## Na2Ni2FeO6 (C2/m)
r2SCAN+U results
cell volume per atom: 10.8 Å³/atom

## MnIr5Al4 (P4/mmm)
r²SCAN results
cell volume per atom: 13.6 Å³/atom

## Rb4K3LiBr8 (R-3m)
r2SCAN+rVV10 results
cell volume per atom: 35.6 Å³/atom

## RbSrTaS4 (P2_1/m)
r2SCAN+rVV10 results
cell volume per atom: 29.3 Å³/atom

## Y6PdZn (I4/mmm)
r²SCAN results
cell volume per atom: 28.1 Å³/atom

## Fe2CoPd9 (P4/mmm)
r²SCAN results
cell volume per atom: 14.3 Å³/atom

## Na2MnGeBr6 (R3)
r2SCAN+U+rVV10 results
cell volume per atom: 27.7 Å³/atom

## Mg6Ag2In (Immm)
r²SCAN results
cell volume per atom: 21.5 Å³/atom

## Zn3Ni4Sb2O12 (C2/c)
r2SCAN+U results
cell volume per atom: 11.1 Å³/atom

## C14H14O3 (P2_1)
r2SCAN+rVV10 results
cell volume per atom: 9.1 Å³/atom

## Tl2BiSbS4 (Imma)
r2SCAN+rVV10 results
cell volume per atom: 25.8 Å³/atom

## CaSn4 (Cmcm)
r²SCAN results
cell volume per atom: 27.5 Å³/atom

## Co2Te5 (C2/c)
r²SCAN results
cell volume per atom: 23.3 Å³/atom

## LiCdTeI (R3m)
r2SCAN+rVV10 results
cell volume per atom: 33.8 Å³/atom

## Hg2SeAt (C2)
r2SCAN+rVV10 results
cell volume per atom: 34.0 Å³/atom

## Cs2Cd3F8 (C2/m)
r²SCAN results
cell volume per atom: 21.0 Å³/atom

## Mn3Si4 (I4/mmm)
r²SCAN results
cell volume per atom: 10.8 Å³/atom

## Ca2Ir3PdSi4 (P-4m2)
r²SCAN results
cell volume per atom: 16.9 Å³/atom

## NaPaTe2 (R-3m)
r2SCAN+rVV10 results
cell volume per atom: 31.3 Å³/atom

## Ba3CaGa3 (P6_3/mmc)
r²SCAN results
cell volume per atom: 33.8 Å³/atom

## SrPb3I8 (R-3m)
r2SCAN+rVV10 results
cell volume per atom: 43.4 Å³/atom

## K3CoF6 (C2/m)
r2SCAN+U results
cell volume per atom: 16.3 Å³/atom

## TlCu(CO3)(OH) (P6_3/m)
r2SCAN+rVV10 results
cell volume per atom: 12.7 Å³/atom

## Sc12Co5Ga (Immm)
r²SCAN results
cell volume per atom: 19.1 Å³/atom

## WMo8 (I4/mmm)
r²SCAN results
cell volume per atom: 15.7 Å³/atom

## AlPSe3 (C2/m)
r2SCAN+rVV10 results
cell volume per atom: 25.7 Å³/atom

## Li4Fe5Sb3O16 (Cm)
r2SCAN+U results
cell volume per atom: 11.0 Å³/atom

## Nb2VIn (P4/mmm)
r²SCAN results
cell volume per atom: 17.7 Å³/atom

## Sr3P2O2S6 (P-3m1)
r²SCAN results
cell volume per atom: 22.6 Å³/atom

## NaV2O4 (Pmc2_1)
r2SCAN+U results
cell volume per atom: 10.1 Å³/atom
observed: NaV2O4 (C2/c): volume = 11.58 Å³/atom (293 K, diffraction)

## Ag5Au7 (C2/m)
r²SCAN results
cell volume per atom: 17.4 Å³/atom

## CuAu8Al2 (P-1)
r²SCAN results
cell volume per atom: 17.0 Å³/atom